DFT results

At the revPBE level, hexagonal close-packed thulium shows a polycrystalline shear modulus G of 29.4 GPa, a polycrystalline Young's modulus E of 71.7 GPa, an effective isotropic Poisson ratio of 0.222, an elastic constant C11 of 83.2 GPa, an elastic constant C12 of 26.4 GPa and an elastic constant C13 of 20.4 GPa. When it is measured, the shear modulus is 29.1 GPa (hcp), the Young's modulus is 74 GPa (hexagonal), the Poisson's ratio is 0.217 (hcp), the C11 is 92.5 GPa (ultrasonic velocities at room temperature) and the C12 is 33.5 GPa (ultrasonic velocities at room temperature).

According to rev-vdW-DF2, B1 strontia has a polycrystalline shear modulus G of 59.3 GPa, a polycrystalline Young's modulus E of 146 GPa, an effective isotropic Poisson ratio of 0.234, an elastic constant C11 of 183 GPa, an elastic constant C12 of 45.9 GPa and an elastic constant C13 of 45.9 GPa. In the lab, it shows a shear modulus of 58.1 GPa (298 K), a Young's modulus of 143 GPa (cubic, polycrystal, 293 K, isotropic average from single-crystal data), a Poisson's ratio of 0.21, a C11 of 170 GPa (298 K) and a C12 of 43.5 GPa (cubic, single crystal, 300 K).